DFT results

With optB88-vdW, we obtain for an atomically thin sheet of alpha-germanium(II) selenide (Pnma, #62) (4-layer) an ionisation energy of 4.76 eV. In the lab, GeSe (orthorhombic layered, Pnma) shows an ionisation energy of 5.48 eV (XPS).
Calculations on tetragonal Cd2 S1 Se2 Zn1 (I-4m2, #119) with PBE yield a V/N of 26.3 Å³ per atom.
With WC, we obtain for a sheet of Hf2Zr2P4I3Cl (remark: doubtful) an ionisation energy of 5.43 eV.
With r2SCAN, we obtain for monoclinic Mo1 Se4 Ta1 (C2/m, #12) (remark: doubtful: it includes the strain energy of another functional's geometry) a formation energy per atom of -0.80 eV per atom.
Calculations on Mo substituting for Ta (site 3 of 3) in Ta3VO10 (Amm2) (1 in 9) with r2SCAN+rVV10 (remark: doubtful: it includes the strain energy of another functional's geometry) yield a substitutional energy of 2.68 eV.
With PBE+D3(BJ), we obtain for an atomically thin sheet of monoclinic ordered MoSe0.5S1.5 (Cm, #8) (1 ML) an EA of 3.98 eV.
Calculations on the point defect Sn_Sb (site 1 of 2) in a sheet of Ge1 S2 Sb2 Te2 (x_Sn = 25%) with r2SCAN (remark: doubtful) yield a WF of 5.05 eV.
Calculations on the neutral point defect V_Sb in rhombohedral ordered AlAs0.5Sb0.5 (R3m, #160) (periodic cell with 28 atoms) with LDA (remark: doubtful: the moment doesn't fit the electron count, so bands are partly filled on this k-mesh) yield a net μ_spin per cell of 0.813 μB and a largest on-site spin moment of 0.167 μB.